Computed values

Ba2AgCd [Amm2] | r²SCAN | E_f -0.28 eV/atom
orthorhombic Al1 Mo1 O4 [Cmmm, No. 65] | r²SCAN | ρ 5.23 g/cc | decomposition energy ΔE_d (compound minus competing phases) 41 meV atom⁻¹ | cohesion energy 6.00 eV/atom
tetragonal BaWO4, (101) surface | r²SCAN | specific surface energy 0.55 J m⁻²
Er5P4Se [Immm] | r²SCAN | ρ 7.79 g/cc | decomposition energy ΔE_d (compound minus competing phases) 2 meV atom⁻¹ | total DOS at the Fermi energy 0.17 per eV per atom
triclinic Ag2 Hg1 S1 Se3 Sn1 [P1, No. 1], (100) surface | r2SCAN+rVV10 | specific surface energy 0.44 J m⁻²
K4CdAs2 [R-3m] | G0W0@r2SCAN (with r2SCAN's spin-orbit coupling added) | theoretical G0W0+SOC direct band gap 1.72 eV | theoretical direct QP gap minus fundamental QP gap (G_0W_0, SOC included) 0.00 eV
monoclinic Al3 Co6 Fe1 [P2_1/m, No. 11], (010) surface | r²SCAN | specific surface energy 2.35 J m⁻²
orthorhombic Cu2 S2 Se2 Sn1 Zn1 [Fmm2, No. 42], point defect O(i) | r2SCAN, against HSE06's band edges | acceptor level position above E_v 0.50 eV | energy separation between the deepest defect level and the nearest band edge 0.34 eV
triclinic P4 Ru1 Si4 [P1, No. 1] | r²SCAN | ρ 3.70 g/cc | decomposition energy ΔE_d (compound minus competing phases) -76 meV atom⁻¹ | cohesion energy 4.69 eV/atom
spinel Lu2MgS4 | HSE06 | theoretical minimum vertical gap between the valence and conduction bands 2.88 eV
Sc5Si6 [Cmmm] | r²SCAN | modulus of elasticity in shear 70 GPa | Young's modulus of elasticity 172 GPa
monoclinic N3 Na3 W1 [Cc, No. 9] | HSE06 | theoretical energy band gap 2.88 eV
Pb2ZnO5 [Cmcm] | HSE06 | magnetic moment 0.00 μB per atom
monoclinic Ag3 Ge1 Pd6 [P2_1/m, No. 11], (31-1) surface | RPBE (remark: on (31−1), next to Ag and Pd) | RPBE dissociative adsorption energy of O2 (adjacent fragments) -0.88 eV
orthorhombic B6 Cr2 Th1 [Immm, No. 71] | r²SCAN | theoretical energy band gap 0.00 eV
triclinic ordered MnGe0.0625Si0.9375O3 [P1, No. 1] | PBE0 | volume 11.7 Å³/atom
monoclinic N5 O1 Zr6 [C2/m, No. 12] | r²SCAN (remark: 89% if the elements aren't told apart) | relative area of the most exposed facet family in the Wulff construction 63 %
tetragonal Cu1 Ga5 Te8 [P-42m, No. 111] | r2SCAN+rVV10 | modulus of elasticity in shear 23 GPa | Young's modulus of elasticity 57 GPa
InTaO3 [C2/m] | r²SCAN | magnetic moment 0.00 μB per atom
tetragonal Cs2 Hg1 O2 [I4/mmm, No. 139] | DD-r2SCANH with spin-orbit coupling | offset of the lowest direct gap above the band gap computed with DD-r²SCANH 0.08 eV
tetragonal As3 Se1 Zr2 [P4/nmm, No. 129] | r²SCAN | volume 19.6 Å³/atom
tetragonal Ca1 Pd2 Si2 [I4/mmm, No. 139] | r2SCANh | ρ 5.93 g/cc | decomposition energy ΔE_d (compound minus competing phases) -28 meV atom⁻¹
tetragonal As1 O1 Pr1 Zn1 [P4/nmm, No. 129] | r2SCAN+rVV10 (remark: 4f moments left out) | magnetic moment 0.00 μB per atom
monoclinic F8 Mg3 Na2 [C2/m, No. 12] | r2SCAN+rVV10 | ρ 2.86 g/cc | decomposition energy ΔE_d (compound minus competing phases) 50 meV atom⁻¹ | cohesion energy 4.72 eV/atom
antiperovskite Ca3BiN, (100) surface | r2SCAN+rVV10 | specific surface energy 1.26 J m⁻²
orthorhombic Al2 In1 Y2 [Cmmm, No. 65] | r2SCAN+rVV10 | magnetic moment 0.00 μB per atom
hexagonal C1 Sb1 Sc2 [P6_3/mmc, No. 194], (10-11) surface | r²SCAN | specific surface energy 1.19 J m⁻²
Nb3S2 [I4/mmm] | r²SCAN | ρ 6.28 g/cc | decomposition energy ΔE_d (compound minus competing phases) 68 meV atom⁻¹ | cohesion energy 5.91 eV/atom | total DOS at the Fermi energy 0.35 per eV per atom
Ba5Bi3O [I4/mcm] | HSE06 (remark: without spin-orbit coupling) | n-type Fermi surface complexity factor N_v*K* from HSE06 3.1 | HSE06 conduction-band effective mass in the light-mass direction 1.01 mₑ | HSE06 conduction-band effective mass in the heavy-mass direction 10.63 mₑ | smallest HSE06 direct gap between the first and second conduction bands near the band edge 0.01 eV | assured HSE06 conduction-band complexity factor 2.3 | assured electron density-of-states effective mass (HSE06) 2.32 mₑ
orthorhombic Co1 Ir5 [Cmmm, No. 65] | r²SCAN | modulus of elasticity in shear 205 GPa | Young's modulus of elasticity 511 GPa
Mn3FeSi4 [R3], (10-11) surface | r²SCAN | specific surface energy 1.83 J m⁻²
cubic double perovskite Ba2ScTaO6 | G0W0@r2SCAN | theoretical G₀W₀ quasiparticle band gap 5.21 eV; vs experiment: band gap 4.66 eV (powder, diffuse reflectance)